First-principles data

SnCdSeTe (Pmm2, #25) by GGA-PBE (remark: without LO-TO splitting) -> ω_max(Γ) 150 cm-1
Au2InGaO4 (C2/m, #12), -3% uniaxial strain along [001] by r²SCAN -> a 12.50 Å, unit-cell parameter b 3.187 Å, c 5.330 Å, crystallographic density D_x 10.13 g/cm^3, mean nearest-neighbour distance 2.030 Å, minimum first-shell distance around Ga 1.957 Å
CaBe2Ge2-type LaIr2Si2, +1% uniaxial strain along [001] by GGA-PBEsol -> average volume per atom 17.3 Å³ per atom; vs measured: unstrained LaIr2Si2 (I4/mmm): volume 17.18 Å³/atom (diffraction)
LiMg2 (P-6m2) by WC -> N(E) within ~0.2 eV of E_F 0.442 states/eV per atom